{"compound": "PtAg6", "space_group": "R-3m", "system": "at 10 GPa", "method": "r2SCAN", "lattice constant a [Å]": 4.482, "lattice constant c [Å]": 19.20, "density [g/cm³]": 12.56, "mean distance to the nearest neighbour [Å]": 2.731, "mean distance from the Pt site to its 8 nearest neighbours [Å]": 2.744}
{"compound": "4H-SiC", "system": "initial symmetry P63mc", "method": "PBEsol", "remark": "without LO-TO splitting", "highest zone-center phonon [cm-1]": 907, "measured": "SiC (3-layer polytype, F-43m): highest zone-centre phonon 795 cm⁻¹ (Raman)"}